{"compound": "Ag6 Ca1 Sn2", "space_group": "P4/mmm, No. 123", "method": "DFT-PBEsol", "remark": "without LO-TO splitting", "maximum zone-center phonon frequency (no LO-TO splitting) [1/cm]": 188}
{"compound": "Ag3BiSe4", "space_group": "Pmn21", "method": "PET-OMat-S (machine-learned potential)", "remark": "without LO-TO splitting", "maximum zone-center phonon frequency (no LO-TO splitting) [1/cm]": 159}
{"compound": "YMn3Ga9", "space_group": "C2/m", "method": "SevenNet-0 (machine-learned potential)", "remark": "without LO-TO splitting", "maximum zone-center phonon frequency (no LO-TO splitting) [1/cm]": 250}
{"compound": "Ag1 W4", "space_group": "I4/m, No. 87", "method": "DFT-PBEsol", "remark": "without LO-TO splitting", "maximum zone-center phonon frequency (no LO-TO splitting) [1/cm]": 196}
{"compound": "Fe1 Mn5", "space_group": "P4/mmm, No. 123", "method": "SevenNet-l3i5 (machine-learned potential)", "remark": "without LO-TO splitting", "maximum zone-center phonon frequency (no LO-TO splitting) [1/cm]": 263}
{"compound": "Bi2 Mg1 Sn1", "space_group": "P4/mmm, No. 123", "method": "PET-OMat-S (machine-learned potential)", "remark": "without LO-TO splitting", "maximum zone-center phonon frequency (no LO-TO splitting) [1/cm]": 127}
{"compound": "36H-SiC", "space_group": "P3m1", "system": "+1% biaxial strain in the (0001) plane, other dimensions held", "method": "DFT-PBEsol", "remark": "without LO-TO splitting", "maximum zone-center phonon frequency (no LO-TO splitting) [1/cm]": 936, "experiment": "unstrained SiC (3-layer polytype, F-43m): highest zone-centre phonon = 795 cm⁻¹ (Raman)"}
{"compound": "Bi1 Co1 Zr3", "space_group": "P21/m, No. 11", "method": "PET-OMat-S (machine-learned potential)", "remark": "without LO-TO splitting", "maximum zone-center phonon frequency (no LO-TO splitting) [1/cm]": 262}
{"compound": "Sc4AuAg2Cd", "space_group": "R-3m", "method": "PET-OMAD-S (machine-learned potential)", "remark": "without LO-TO splitting", "maximum zone-center phonon frequency (no LO-TO splitting) [1/cm]": 214}
{"compound": "BeO", "space_group": "P42/mnm", "method": "PET-OMAD-S+D3(BJ) (machine-learned potential)", "remark": "without LO-TO splitting", "maximum zone-center phonon frequency (no LO-TO splitting) [1/cm]": 975, "experiment": "BeO (bromellite, P63mc): highest zone-centre phonon = 1097 cm⁻¹ (Raman)"}
{"compound": "C5H7N3O3", "space_group": "P21/c, No. 14", "system": "under an applied pressure of 6 GPa", "method": "SevenNet-0+D3(BJ) (machine-learned potential)", "remark": "without LO-TO splitting", "maximum zone-center phonon frequency (no LO-TO splitting) [1/cm]": 3124}
{"compound": "Mo1 Si4 Ti1 Zr2", "space_group": "Pm, No. 6", "method": "MACE-MPA-0 (machine-learned potential)", "remark": "without LO-TO splitting", "maximum zone-center phonon frequency (no LO-TO splitting) [1/cm]": 378}
{"compound": "Cu1 Ni4 Pt3", "space_group": "I4/mmm, No. 139", "method": "DFT-PBEsol", "remark": "without LO-TO splitting", "maximum zone-center phonon frequency (no LO-TO splitting) [1/cm]": 253}
{"compound": "Al4 As3 In2 P3", "space_group": "P3m1, No. 156", "method": "PET-OMAD-S (machine-learned potential)", "remark": "without LO-TO splitting", "maximum zone-center phonon frequency (no LO-TO splitting) [1/cm]": 443}
{"compound": "Cl2 Zn1", "space_group": "Pnnm, No. 58", "method": "DFT-PBEsol", "remark": "without LO-TO splitting", "maximum zone-center phonon frequency (no LO-TO splitting) [1/cm]": 300}
{"compound": "Au1 Cu1 F6", "space_group": "R-3, No. 148", "method": "SevenNet-l3i5 (machine-learned potential)", "remark": "without LO-TO splitting", "maximum zone-center phonon frequency (no LO-TO splitting) [1/cm]": 453}
{"compound": "C6H10O3", "space_group": "P32, No. 145", "system": "under an applied pressure of 2 GPa", "method": "r2SCAN+D3(BJ)", "remark": "without LO-TO splitting", "maximum zone-center phonon frequency (no LO-TO splitting) [1/cm]": 3392}
{"compound": "Sn3SeTe2", "space_group": "P-3m1", "method": "PET-OMat-S (machine-learned potential)", "remark": "without LO-TO splitting", "maximum zone-center phonon frequency (no LO-TO splitting) [1/cm]": 138}
{"compound": "TaRuCoNi", "space_group": "Pmmm", "method": "DFT-PBEsol", "remark": "without LO-TO splitting", "maximum zone-center phonon frequency (no LO-TO splitting) [1/cm]": 262}
{"compound": "Ba2 Mg5 Si3", "space_group": "P4mm, No. 99", "method": "PET-MAD-S 1.6 (machine-learned potential)", "remark": "without LO-TO splitting", "maximum zone-center phonon frequency (no LO-TO splitting) [1/cm]": 337}
{"compound": "In3Cu2Co2Sb3", "space_group": "P3m1", "method": "PET-OMat-S (machine-learned potential)", "remark": "without LO-TO splitting", "maximum zone-center phonon frequency (no LO-TO splitting) [1/cm]": 207}
{"compound": "alpha-Ta2C", "method": "DFT-PBEsol", "remark": "without LO-TO splitting", "maximum zone-center phonon frequency (no LO-TO splitting) [1/cm]": 668}
{"compound": "F4 In2 Sn1", "space_group": "I4/mmm, No. 139", "method": "DFT (LDA)", "remark": "without LO-TO splitting", "maximum zone-center phonon frequency (no LO-TO splitting) [1/cm]": 340}
{"compound": "Cd2 Pd3 Sc1", "space_group": "P4/mmm, No. 123", "method": "PET-OMat-S (machine-learned potential)", "remark": "without LO-TO splitting", "maximum zone-center phonon frequency (no LO-TO splitting) [1/cm]": 239}